{"compound": "YNbO4", "space_group": "P2/c", "system": "under 5 GPa", "method": "r2SCAN", "calculated direct band gap [eV]": 4.230, "measured": "YNbO4 (C2/c) at ambient pressure: optical gap 4.3 eV (luminescence excitation spectrum)"}
{"compound": "Ag3SiF7", "space_group": "Cm", "method": "GW (G0W0 from r2SCAN)", "calculated direct band gap [eV]": 3.986}
{"compound": "zinc-blende AlP", "system": "-1% uniaxial deformation along [110]", "method": "HSE06", "calculated direct band gap [eV]": 4.168, "measured": "unstrained AlP (zincblende, F-43m): smallest direct gap 3.62 eV (300 K, excitonic gap, photoluminescence)"}
{"compound": "Al2TeS4", "space_group": "C2/m", "method": "r2SCAN+D3(BJ)-ATM+SOC", "calculated direct band gap [eV]": 2.022}
{"compound": "In2SnS", "space_group": "I-42d", "system": "-1.5% (001) biaxial strain", "method": "M06-2X", "calculated direct band gap [eV]": 2.622}
{"compound": "Li2Ta2SeS3", "space_group": "P3m1", "system": "-1.5% uniaxial strain along [1-100]", "method": "HSE06", "calculated direct band gap [eV]": 1.837}
{"compound": "rock-salt AlN", "method": "HSE06", "calculated direct band gap [eV]": 7.309, "measured": "AlN (F-43m): smallest direct gap 5.93 eV (film, spectroscopic ellipsometry)"}
{"compound": "GeSiO4", "space_group": "Cmmm", "system": "+0.8% biaxial strain in the (010) plane", "method": "vdW-DF2", "calculated direct band gap [eV]": 1.817}
{"compound": "SrGe4O9", "space_group": "C2", "method": "PBEsol", "calculated direct band gap [eV]": 3.090}
{"compound": "TaPtAl", "space_group": "F-43m", "system": "-3.6% uniaxial deformation along [110]", "method": "M06-2X", "remark": "doubtful", "calculated direct band gap [eV]": 3.005}
{"compound": "AlB2P2As", "space_group": "I-4m2", "system": "+2% (001) biaxial strain", "method": "GW (G0W0 from r2SCAN)", "calculated direct band gap [eV]": 1.530}
{"compound": "MgGa2SnN4", "space_group": "I-42m", "method": "r2SCAN", "calculated direct band gap [eV]": 1.645}
{"compound": "Rb2InScS4", "space_group": "P-3m1", "method": "WC", "calculated direct band gap [eV]": 2.079}
{"compound": "MgAg2SiS4", "space_group": "I-42m", "system": "under 2 GPa", "method": "PBEsol", "calculated direct band gap [eV]": 1.581}
{"compound": "Cu2ZnGeTe4", "space_group": "I-42m", "system": "-4.5% uniaxial strain along [110]", "method": "HSE06", "calculated direct band gap [eV]": 0.447, "E_strain [meV atom⁻¹]": 13.77, "applied uniaxial stress (σ > 0 for tension) [GPa]": -3.606}
{"compound": "Lu2O2Se", "space_group": "P-3m1", "method": "r2SCAN", "calculated direct band gap [eV]": 2.596}
{"compound": "Ca2SSe", "space_group": "R3m", "method": "PBEsol+D3", "calculated direct band gap [eV]": 2.752}
{"compound": "Na2KAt3", "space_group": "P-3m1", "method": "HSE06", "calculated direct band gap [eV]": 3.507}
{"compound": "WAlO4", "space_group": "C2/m", "system": "+3% shear strain between [100] and [010]", "method": "HSE06", "calculated direct band gap [eV]": 2.394, "E_strain [meV atom⁻¹]": 4.320, "tangential stress [GPa]": 4.665}
{"compound": "SnSi3", "space_group": "P-4m2", "system": "under 0.5 GPa", "method": "HSE06", "calculated direct band gap [eV]": 1.056}
{"compound": "In2GaAl2As5", "space_group": "R3m", "system": "under 1 GPa", "method": "B1WC", "calculated direct band gap [eV]": 1.052}
{"compound": "Rb2TeBr4I2", "space_group": "C2/m", "system": "cell parameters taken from K2TeBr4I2", "method": "HSEsol", "calculated direct band gap [eV]": 2.517}
{"compound": "Mg2Cd4S3Se3", "space_group": "P3m1", "system": "under 3 GPa", "method": "HSE06", "calculated direct band gap [eV]": 2.182}
{"compound": "Mg5TeSe4", "space_group": "Immm", "method": "HSE06", "calculated direct band gap [eV]": 1.664}
{"compound": "Ag2ZnSiS4", "space_group": "Pmn21", "method": "HSE06", "calculated direct band gap [eV]": 2.585, "measured": "Ag2ZnSiS4 (monoclinic, Pc): band gap 3.28 eV (direct)"}
{"compound": "LiLuC2O6", "space_group": "R-3", "method": "CAM-B3LYP", "calculated direct band gap [eV]": 10.50}
{"compound": "ScSbO4", "space_group": "Cmmm", "method": "LDA", "calculated direct band gap [eV]": 1.565}
{"compound": "InGa3N4", "space_group": "P-4m2", "system": "+2.25% uniaxial deformation along [100]", "method": "HSE06", "calculated direct band gap [eV]": 1.950, "measured": "InGa3N4 (alloy, P63mc): band gap 2.55 eV (film, 105 nm, 295 K, optical transmission)"}
{"compound": "CdInPSe", "space_group": "R3m", "system": "cell parameters taken from CdInPS", "method": "LDA", "calculated direct band gap [eV]": 0.663}
{"compound": "kesterite Ag2ZnSnTe4", "method": "B3LYP", "calculated direct band gap [eV]": 0.998}
{"compound": "rutile GeO2", "system": "+0.8% uniaxial deformation along [001]", "method": "GW (G0W0 from r2SCAN)", "calculated direct band gap [eV]": 4.094, "measured": "unstrained GeO2 (rutile, P42/mnm): band gap 4.68 eV"}
{"compound": "alpha-As2Te3", "space_group": "C2/m", "system": "+2% biaxial strain in the (001) plane, other dimensions held", "method": "HSE06+D3", "calculated direct band gap [eV]": 0.804, "E_strain [meV atom⁻¹]": 4.540, "average in-plane stress (σ_xx + σ_yy)/2 (tensile > 0) [GPa]": 1.246, "measured": "unstrained As2Te3 (alpha, monoclinic, C2/m): band gap 0.46 eV"}